DFT results

With SevenNet-l3i5 (machine-learned potential), we obtain for LiCuPb2Cl6 (space group R3) a volume of 27.9 Å³ per atom. With HSE06, we obtain for tetragonal Ca₂HfO₄ (space group I4/mmm) a volume of 14.1 Å³ per atom. With rigid-ion Morse (force field), we obtain for rhombohedral Mg₂ZrTiO₆ (space group R3) (under biaxial strain of +2.4% in the (112̄0) plane) a volume of 11.3 Å³ per atom. Calculations on trigonal Mg₂PbZnS₄ (space group P3m1) with MACE-MPA-0 (machine-learned potential) yield a volume of 25.1 Å³ per atom. With HSE12s+SOC, we obtain for B2 CaHg a volume of 27.2 Å³ per atom. With MACE-MPA-0 (machine-learned potential), we obtain for monoclinic Sc₆ZrSnO₂ (space group Cm) a volume of 18.7 Å³ per atom. Calculations on monoclinic HfGeSi₂O₈ (space group Pm) with MACE-MPA-0 (machine-learned potential) yield a volume of 9.5 Å³ per atom. With LDA, we obtain for Hf2RuGe2 (space group P4/mbm) a volume of 16.5 Å³ per atom. Calculations on hexagonal Y₃FeGa₅ (space group P6̄2m) with SevenNet-l3i5 (machine-learned potential) yield a volume of 19.6 Å³ per atom. With PET-OMat-S (machine-learned potential), we obtain for monoclinic WCuRu₃ (space group Cm) a volume of 13.9 Å³ per atom. Measurements on HfCo2Sn (Fm-3m) find a volume of 15.03 Å³/atom (diffraction). With PBEsol, we obtain for HfCo2Sn (space group P42/mmc) (spins alternating (110) planes) a volume of 14.7 Å³ per atom. With HSE06, we obtain for PbHg2ZnTe4 (space group R3m) a volume of 36.4 Å³ per atom. With r2SCAN, we obtain for monoclinic MgHg₂S₃ (space group Cc) a volume of 24.8 Å³ per atom. With LDA, we obtain for Pb2In2S3Po2 (space group P-3m1) a volume of 26.7 Å³ per atom. In experiments on C14H8Se2 (Pbca), the volume is 11.95 Å³/atom (293 K, diffraction). With rVV10, we obtain for orthorhombic C₁₄H₈Se₂ (space group Pbca) a volume of 11.3 Å³ per atom. With PBEsol, we obtain for tetragonal Cs₂CoH₄ (space group I4/mmm) a volume of 22.6 Å³ per atom. Calculations on trigonal WHf₂S₄Se₂ (space group P3m1) with r2SCAN+D3(BJ) yield a volume of 22.1 Å³ per atom. Calculations on monoclinic NbCr₂MnO₈ (space group Cm) with SevenNet-l3i5 (machine-learned potential) yield a volume of 12.5 Å³ per atom. Calculations on tetragonal Cs₂NaLaF₆ (space group I4/m) with PBEsol yield a volume of 19.6 Å³ per atom. Calculations on Ba4PtP (space group P2/m) with LDA yield a volume of 41.9 Å³ per atom. With r2SCAN, we obtain for orthorhombic Nb₄Mo₂Si₃Ge (space group Imma) a volume of 15.5 Å³ per atom. With r2SCAN+D3(BJ), we obtain for monoclinic As₂SeS₂O₂ (space group C2/c) a volume of 19.2 Å³ per atom. With r2SCAN+D3(BJ), we obtain for triclinic GaSeS (space group P1̄) a volume of 22.8 Å³ per atom. Calculations on tetragonal Zr₈C₄O (space group P4̄m2) with r2SCAN yield a volume of 15.8 Å³ per atom. When RhIn (Pm-3m) is measured, the volume is 16.32 Å³/atom (diffraction). Calculations on B2 RhIn with r2SCAN+rVV10 yield a volume of 16.4 Å³ per atom. With r2SCAN+rVV10, we obtain for trigonal NbSnPtS₆ (space group P3m1) a volume of 20.5 Å³ per atom. Calculations on cubic TiV₂Cr (space group Fm3̄m) with HISS yield a volume of 13.1 Å³ per atom. Calculations on monoclinic Mn₁₃Co₂ (space group C2/m) (P = 2.5 GPa) with PBEsol (remark: doubtful) yield a volume of 10.3 Å³ per atom. With EAM (force field), we obtain for rhombohedral Mo₆Al₇ (space group R3̄m) (remark: doubtful: it relaxed to a cell whose proportions differ from the given one's by over 8%) a volume of 16.2 Å³ per atom. With GFN1-xTB (tight binding), we obtain for rhombohedral Ga₃Al₂P₄Sb (space group R3m) (under biaxial strain of -2.25% in the (112̄0) plane) a volume of 22.5 Å³ per atom. In experiments on unstrained Cu2CdGeS4 (Pmn21), the volume is 19.85 Å³/atom (diffraction). With r2SCAN, we obtain for wurtzite-stannite Cu₂CdGeS₄ (under biaxial strain of +0.5% in the (010) plane) a volume of 19.9 Å³ per atom. Calculations on rhombohedral C₃H₁₂AlN (space group R3m) with rVV10 (remark: doubtful: two programs disagree under rVV10) yield a volume of 9.2 Å³ per atom.